Nb3Mo2Ge3C(10-10) surface (space group P63/mcm), sites: 2
functional: RPA, on RPBE's structures
CO adsorption energy (RPA): -1.26 eV

cubic perovskite BaNbO3 (space group Pm-3m)
functional: r2SCAN meta-GGA
atomic volume: 14 Å3/atom
experimental value: volume = 13.18 Å³/atom (diffraction)

Al3RhO6 (space group Pc), (001) surface
functional: r2SCAN meta-GGA
surface energy σ: 1.8 J m-2

Nb2O5 (space group Pnma)
functional: r2SCAN meta-GGA
elastic shear modulus: 44 GPa
E: 110 GPa
experimental value: Nb2O5 (P2/m): shear modulus = 58.5 GPa (polycrystal, 295 K, sonic resonance); Nb2O5 (phase not stated): Young's modulus = 180 GPa (298 K)

lanthanum ultraphosphate (space group P21/c)
functional: r2SCAN meta-GGA
theoretical bandgap energy: 6.0 eV

lithium strontium germanate (space group I-42m)
functional: r2SCAN meta-GGA
density: 4.22 g cm⁻³
energy above the convex hull of competing phases: 6 meV per atom
cohesive energy: 4.96 eV atom⁻¹

disilver sulfide (space group Cmcm)
functional: HSE06 hybrid DFT
theoretical bandgap energy: 2.1 eV
experimental value: Ag2S (α, monoclinic): band gap = 1.0 eV (298 K, approximate value)

InGa3(BO3)4 (space group R32), gap: G0W0
functional: the Bethe-Salpeter equation (on r²SCAN's bands)
Eb^BSE (lowest singlet exciton): 0.573 eV
first bright exciton energy above S1: 0.000 meV
energy difference ΔE between the first non-dark singlet state and the lowest singlet state: 0.000 meV
total oscillator strength of the first bright excitonic transition: 0.13 per nm³
oscillator strength f of the lowest-energy bright exciton, maximized over light polarization: 0.2 per nm³
energy of the lowest singlet exciton relative to the lowest triplet: 117.2 meV

V4Si4As3Te (space group P4mm)
functional: r2SCAN meta-GGA
ΔEf: -0.4 eV atom⁻¹

NaTa3N4 (space group P-3m1)
functional: r2SCAN meta-GGA
ΔEf: -1.1 eV atom⁻¹

RbLi4Ti16Ga14Al4 (space group P4/mmm)
functional: r²SCAN+rVV10
Wulff-shape surface energy Σγ_hkl A_hkl/ΣA_hkl: 0.40 J m-2
percentage area of the main crystallographic form in the equilibrium habit: 83 %
Wulff shape flatness: 9.04
elongation of the Wulff polyhedron: 1
ECS sphericity: 0.46

half-Heusler HfIrSb
functional: r2SCAN meta-GGA
magnetic moment: 0.0 Bohr magnetons per atom